Calculations on orthorhombic Rb2AgTaS4 in Fddd (in the Cs2AgTaS4 lattice) with PBE yield a theoretical direct band gap of 2.516 eV. With PBE, we obtain for trigonal In4TeSe2S in P3m1 a theoretical direct band gap of 0.224 eV. With PET-OMat-S (machine-learned potential), we obtain for InGa4As2Sb3 in R3m a V/N of 28.7 A^3/atom. Calculations on orthorhombic HfZrTi2Se8 in Pmm2 (-1% isotropic strain within the (001) plane) with PBE yield a theoretical energy gap of 0.00 eV. With PBE, we obtain for LaFeIn4 in Pmma an enthalpy of formation of -0.20 eV/atom. With PET-OMat-S (machine-learned potential), we obtain for tetragonal Ti2CoAl in P4/mmm a C44 of 54.75 GPa, a νH of 0.356, a longitudinal wave velocity of the polycrystalline aggregate of 5.903 km/s, a transverse elastic wave velocity in the polycrystal of 2.789 km/s and a θD from the mean sound velocity of 381.1 K. With r²SCAN, we obtain for tetragonal Rh3PtNi2Al6 in P4mm ((001) in-plane biaxial strain of -2.25%, no out-of-plane cell relaxation) a ⟨dNN⟩ of 2.503 Å, a smallest first-neighbour distance of platinum of 2.617 Å and a maximum first-shell bond length around platinum of 3.148 Å. Calculations on trigonal CdZnSSe in P3m1 ((0001) in-plane biaxial strain of +1.5%, no out-of-plane cell relaxation) with Stillinger-Weber (force field) yield a strain energy per atom of 5.377 meV/atom and a mean in-plane stress σ∥ (positive = tensile) of 2.382 GPa. Calculations on cubic CoSe2 in Pa-3 (+2% uniaxial strain along [111]) with r²SCAN yield a density of states N(E) averaged over approximately EF ± 0.4 eV of 0.717 states/eV per atom. With PBEsol, we obtain for FeCo2 in P-3m1 (remark: doubtful) a density of states N(E) averaged over approximately EF ± 0.2 eV of 1.099 states/eV per atom. With optB86b-vdW, we obtain for trigonal HfTiRuN3 in P3m1 (remark: doubtful: it includes the strain energy of another functional's geometry) an enthalpy of formation of -1.17 eV/atom. With PBE+D3(BJ), we obtain for trigonal HfSnS2Se2 in P3m1 (-1.5% isotropic strain within the (0001) plane) a lattice parameter a of 3.651 Å, a c lattice constant of 11.99 Å, a mass per unit volume of 6.231 g cm⁻³, a ⟨dNN⟩ of 2.597 Å, a smallest first-neighbour distance of sulfur of 2.534 Å and a maximum first-shell bond length around sulfur of 2.582 Å. With PBEsol, we obtain for Cu2ZnGeTe4 in I-42m (+3% uniaxial strain along [001], other dimensions held) a strain energy per atom of 5.489 meV/atom and a stress along the uniaxial loading direction (positive for tension) of 2.175 GPa. With PET-OMat-S (machine-learned potential), we obtain for Al3NbC4 in Cmmm an enthalpy of formation of 0.24 eV/atom. With LDA, we obtain for β-NiZn in Pm-3m a V/N of 11.0 A^3/atom. In the lab, it shows a volume of 12.30 Å³/atom (diffraction). Calculations on hexagonal Al2SeS in P-6m2 (in the Ga2SeS lattice) with LDA yield an electron effective mass m* of 0.45 mₑ.